Computed values

Within HSE06@PBE, ordered BiTa0.5Nb0.5O4 (Pm, #6) is found to have a theoretical bandgap of 3.5 eV. Be4CdS5 (I-4m2) was studied in revPBE, where its theoretical bandgap equals 2.9 eV. Within RPBE, Pb2HfNbO6 (P4mm, #99) (at 10 GPa) is found to have a theoretical bandgap of 0.0 eV. BN (F-43m) (+1.5% biaxial strain in the (111) plane) was studied in GFN1-xTB (tight binding), where its theoretical bandgap equals 9.3 eV. In experiments on unstrained BN (cubic, F-43m), the band gap is 6.4 eV. Within GW (G0W0 from PBE), MgZnO2 (P-4m2) (+1% biaxial strain in the (001) plane) is found to have a theoretical bandgap of 3.6 eV. As measured, MgZnO2 (alloy, P63mc) has a band gap of 4.5 eV (film). Cs2TeCl6 (Fm-3m, #225) (at 1 GPa) was studied in HSEsol, where its theoretical bandgap equals 3.2 eV. When Cs2TeCl6 (Fm-3m) at ambient pressure is measured, the optical gap is 2.51 eV (powder, optical absorption edge). A sheet of W2MoS3Se3 (-1.2% uniaxial strain in its plane, at right angles to a shortest lattice vector) was studied in PBE, where its theoretical bandgap equals 1.8 eV. Within GW (G0W0 from PBE), ZrSe2 (P42/nmc) is found to have a theoretical bandgap of 0.9 eV. When ZrSe2 (1T, P-3m1) is measured, the band gap is 1.1 eV.